DFT results

SnGeSb2Se5 [R3m] by HSE06 → calculated band gap 0.2 eV
RhCuTe4 [P2/m], -0.8% uniaxial deformation along [100] by r2SCAN → calculated band gap 0.0 eV
TlIn4IBr4 [Imm2] by DD-r2SCANH → calculated band gap 1.7 eV
In2AlP2As [P-3m1] by HSE06 → calculated band gap 0.0 eV
CS2 [R-3c] by HSE06+D3(BJ) → calculated band gap 3.8 eV
BaCaMgTe3 [Cmcm] by DD-PBE0 → calculated band gap 2.5 eV
SrMg2Sb2O8 [R-3], on the lattice of SrMg2P2O8 by HSE06 → calculated band gap 4.1 eV
Al7P4As2Sb [R3m], at the lattice parameters of Ga7P4As2Sb by PBEsol → calculated band gap 0.0 eV
La2AlCd [Cmmm] by HSE06 → calculated band gap 0.0 eV
δ-AuSn [P63/mmc], -2.4% biaxial strain in the (0001) plane by PBEsol+SOC → calculated band gap 0.0 eV [experiment: unstrained AuSn (B8_1, P63/mmc): band gap = 0 eV (a metal, no gap)]
LuRhPtAu [Pmmm] by r2SCAN → calculated band gap 0.0 eV
Ba2Cu [Amm2] by HISS → calculated band gap 0.0 eV
CdHg5Te6 [P31m] by r2SCAN → calculated band gap 0.0 eV
orthorhombic ruthenium diboride, applied [001]–[100] shear of +0.75% by HISS → calculated band gap 0.0 eV [experiment: unstrained RuB2 (orthorhombic layered, puckered boron honeycomb, Pmmn): band gap = 0 eV (metallic, no gap)]
InGaAl3P5 [Imm2], +0.5% biaxial strain parallel to (001) by HSE06 → calculated band gap 2.3 eV
Cu2HgGeS2Te2 [Fmm2], -0.8% biaxial strain in the (010) plane by r2SCAN → calculated band gap 0.0 eV
silicon ditelluride [Ibam] by DD-r2SCANH → calculated band gap 1.1 eV
YAgSe2 [C2/m] by evGW@r2SCAN → calculated band gap 3.1 eV
Ge2Nb2O7 [C2/m] by GW (G₀W₀@r2SCAN) → calculated band gap 2.7 eV
InAl3AsSb3 [Amm2] by HSE06 → calculated band gap 1.0 eV
In3AlSb2As2 [R3m], +2.4% biaxial strain in (0001), no Poisson relaxation by LDA → calculated band gap 0.0 eV
Ba2TlSbO6 [I4/m], P = 4 GPa by HSE06 → calculated band gap 1.8 eV
MgZnSe2 [Pmn21] by B3PW91 → calculated band gap 2.7 eV
LiAs3 [C2/m] by sX-LDA → calculated band gap 0.0 eV
SnGeSi2O8 [Cmmm] by HSEsol → calculated band gap 4.6 eV
IrAsTe [Pmn21], +2% biaxial strain parallel to (100) by LDA → calculated band gap 0.0 eV
CdZnGeO4 [Pmc21] by HSE06 (remark: doubtful: it relaxed to a cell whose proportions differ from the given one's by over 8%) → calculated band gap 2.0 eV
SrSb2SnO6 [R3], uniaxial strain ∥ [0001]: +4.5%, transverse dimensions constant by PBEsol → calculated band gap 3.0 eV
Y3AsTe2 [P-3m1], +1.5% biaxial strain parallel to (0001) by LDA → calculated band gap 0.0 eV
Zr4CoPd [I422] by HSE06 → calculated band gap 0.0 eV
ZnBeSe2 [I-42d] by DD-r2SCANH → calculated band gap 4.1 eV
BaMg2AgAl [I4mm] by HISS+SOC → calculated band gap 0.0 eV